DFT results

TaTiAl8 (space group P2/m, No. 10) | DFT-PBE | volume: 17 Å³/atom
ZrTiAs2Br2 (space group P2/m) | PBE+D3(BJ) | calculated band gap: 0.0 eV
Al5AsSb4 (space group R3m) | DFT-PBEsol | mean electron mass: 0.11 m_e
CsAuSe (space group Cmcm, No. 63) | DFT-PBEsol | lattice constant a: 7.139 Å | lattice constant b: 8.613 Å | lattice constant c: 6.900 Å; vs observed: a = 7.165, b = 8.625, c = 6.862 Å (diffraction, on the paper's own axes)
MgCoF4 (space group Cmmm, No. 65), (010) surface plane, 6.6 Å thick layer | PBE+U | calculated band gap: 3.8 eV
Hf4ZrN5 (space group Immm, No. 71), (010) surface plane, 9.1 Å thick layer | DFT-PBE | density of states within about 0.2 eV of the Fermi level: 0.430 states/eV per atom
orthorhombic nickel germanide (space group Pnma, No. 62), (010) surface plane, 7.0 Å thick layer | DFT-r2SCAN | work function: 4.6 eV
Fe5PtNi4 (space group P4/mmm, No. 123), Fe-site Mn (MnFe) (site 2 of 3), 10% Mn doping | DFT-PBE | density of states within about 0.4 eV of the Fermi level: 0.867 states/eV per atom | spin polarisation near the Fermi level: -34.05 % | net spin moment of the cell: 32.53 μB | largest spin moment on one atom: 2.976 μB
Al6Ga2Te2Se3S3 (space group P3m1) | PET-OMat-S+D3(BJ) (machine-learned potential) | volume: 25 Å³/atom
Y2Mn2AlSb (space group Amm2, No. 38) | DFT-PBEsol | net moment: 0.9 μB/atom
Th3Al2 (space group P4/mbm, No. 127), Th-site Sr (SrTh) (14-fold site), 1 of 18 replaced | DFT-PBEsol (remark: doubtful: the cell's symmetry or starting geometry may have kept it from a lower structure) | substitution energy: 0.8 eV
α-quartz germania | DFT-PBE | calculated band gap: 3.1 eV; vs observed: band gap 6.6 eV (hexagonal, quartz type)
In2AlN3 (space group Cmc21, No. 36), (100) surface plane, 5.1 Å thick layer | HSE06@PBE | calculated band gap: 1.3 eV
GaAlO3 (space group Cc, No. 9), (010) surface plane, 5.6 Å thick layer | HSE06@PBE | calculated band gap: 4.9 eV; vs observed: GaAlO3 (alloy, R-3c): band gap 6.45 eV (film, XPS energy-loss onset)
GaAl2P2As (space group P3m1), (11-20) surface, 3.9 Å film | HSE06@PBE | electron affinity: 3.5 eV
AgScBr4 (space group R-3m, No. 166) | PBE+D3(BJ) (remark: doubtful) | density of states within about 0.4 eV of the Fermi level: 0.896 states/eV per atom
In3AsSb2 (space group Imm2, No. 44), (010) surface plane, 20.7 Å thick layer | MACE-MPA-0 (machine-learned potential) | surface energy: 0.4 J/m2
Ti4AlC2Sb (space group P-6m2), Sn substituting for Al, 1 in 4 | DFT-PBEsol | density of states within about 0.4 eV of the Fermi level: 0.505 states/eV per atom
Cd2SSe (space group P63mc, No. 186) | DFT-PBEsol | energy of formation: -0.6 eV/atom
4H-ZnSe (space group P63mc) | PET-OMat-S (machine-learned potential) | energy of formation: -0.7 eV/atom; vs observed: ZnSe (F-43m): formation enthalpy -163.2 kJ/mol (298 K)
CoPt2Ni (space group Pmmm), (110) surface, 6.4 Å film | DFT-PBEsol | mean distance to the nearest neighbour: 2.569 Å | distance between the film's outermost nuclei: 4.262 Å | shortest distance between two atoms: 2.556 Å
zirconium diarsenide (space group Pnma, No. 62), neutral Zr vacancy defect (VZr), 24 atoms per supercell | DFT-r2SCAN | mean outward shift of the defect site's first shell of neighbours: -0.005 Å | largest shift of a host atom: 0.197 Å
HfGe3Si4O16 (space group P1, No. 1) | MACE-MPA-0 (machine-learned potential) | energy of formation: -2.6 eV/atom
CoNiPd2Si8 (space group Pmmm, No. 47) | DFT-PBEsol | energy of formation: -0.4 eV/atom
beryllium telluride (space group F-43m, No. 216), (110) surface plane, 11.9 Å thick layer | DFT-HSE06 | electron affinity: 3.3 eV
PbTiBr6 (space group R3, No. 146), 2D form, 1 ML | PBE+D3(BJ) | cleavage energy: 0.2 J/m2
rock-salt ZnO (space group Fm-3m), (110) surface, 10.7 Å film | PW91 | work function: 5.2 eV; vs observed: ZnO (wurtzite, P63mc): work function 4.5 eV (nominal, varies with doping and surface)
NiCuAl4 (space group P3m1, No. 156), Al-site Ge (GeAl) (next to 3 Ni), 1 of 16 replaced | DFT (LDA) (remark: doubtful: it includes the strain energy of another functional's geometry) | substitution energy: 0.4 eV
W3MoS4Te4 (space group P3m1, No. 156), neutral W vacancy defect (VW) (site 2 of 3), 36 atoms per supercell | DFT (LDA) | largest spin moment on one atom: 0.001 μB
germanium monosulfide (space group R3m, No. 160), S-site Sb (SbS), 25% Sb-doped, under -3% (0001) epitaxial strain | LDA (VWN) | calculated gap between filled and empty levels: 0.000 eV
NiAg2Al3 (space group P4/mmm, No. 123), (110) surface plane, 4.2 Å thick layer | DFT-r2SCAN (remark: doubtful: it includes the strain energy of another functional's geometry) | surface energy: 1.1 J/m2
Hf2Ta3 (space group C2/m, No. 12), (100) surface plane, 20.7 Å thick layer | DFT (LDA) | surface energy: 2.1 J/m2